First-principles data

hexagonal lithium iodide
functional: DFT-PBEsol
lowest zone-center optical phonon frequency (negative if imaginary): 27.66 cm-1
average high-frequency dielectric constant: 3.289
polarization-averaged long-wavelength refractive index: 1.814
birefringence n$_{∥}$ − n$_{⊥}$ relative to the optic axis: 0.014
lab value: LiI (Fm-3m): refractive index = 1.96 (at 470 nm, Eu-activated); LiI (phase not stated): electronic permittivity = 3.8 (square of refractive index)

ordered K$_{0.4}$Na$_{0.6}$Br (I4/mmm, No. 139)
functional: DFT-r2SCAN
lowest zone-center optical phonon frequency (negative if imaginary): 29.15 cm-1
average high-frequency dielectric constant: 2.588
polarization-averaged long-wavelength refractive index: 1.609
birefringence n$_{∥}$ − n$_{⊥}$ relative to the optic axis: -0.006

MgCdZn$_{4}$S$_{6}$ (R3m, No. 160)
functional: MACE-MPA-0 (machine-learned potential)
lowest zone-center optical phonon frequency (negative if imaginary): 32.05 cm-1

InGa$_{5}$P$_{6}$ (Cm, No. 8)
functional: PET-MAD-S 1.6 (machine-learned potential)
lowest zone-center optical phonon frequency (negative if imaginary): 65.35 cm-1

ordered Ta$_{0.25}$Nb$_{0.75}$N (P$\bar{6}$m2, No. 187)
functional: PET-OMAD-S (machine-learned potential)
lowest zone-center optical phonon frequency (negative if imaginary): 108.8 cm-1

GdYTe$_{2}$ (P$\bar{6}$m2, No. 187)
functional: SevenNet-l3i5 (machine-learned potential)
lowest zone-center optical phonon frequency (negative if imaginary): 78.10 cm-1

MoSe2, sheet, +0.5% biaxial strain in its plane
functional: RPBE
lowest zone-center optical phonon frequency (negative if imaginary): 152.1 cm-1

ordered Ga$_{0.5}$Al$_{0.5}$N (P3m1, No. 156), (0001) biaxial strain, ε$_{∥}$ = +2%, ε$_{⊥}$ = 0
functional: DFT-PBE
lowest zone-center optical phonon frequency (negative if imaginary): 117.6 cm-1
average high-frequency dielectric constant: 5.349
polarization-averaged long-wavelength refractive index: 2.313
birefringence n$_{∥}$ − n$_{⊥}$ relative to the optic axis: 0.019
lab value: Ga0.5Al0.5N (alloy, P63mc): electronic permittivity = 4.4 (film, in the basal plane, infrared ellipsometry)

IrO2 (P42/mnm), -2% uniaxial strain along [110]
functional: PET-OMat-S (machine-learned potential)
lowest zone-center optical phonon frequency (negative if imaginary): 168.3 cm-1

SbGaB$_{2}$N$_{4}$ (Amm2, No. 38)
functional: MACE-MPA-0 (machine-learned potential)
remark: doubtful: it relaxed to a cell whose proportions differ from the given one's by over 8%
lowest zone-center optical phonon frequency (negative if imaginary): 69.41 cm-1

Sc$_{2}$ZnSnO$_{6}$ (P$\bar{6}$m2, No. 187)
functional: MACE-MPA-0 (machine-learned potential)
lowest zone-center optical phonon frequency (negative if imaginary): -60.59 cm-1

Nb2MnFe (P4/mmm)
functional: MACE-MPA-0 (machine-learned potential)
lowest zone-center optical phonon frequency (negative if imaginary): 116.1 cm-1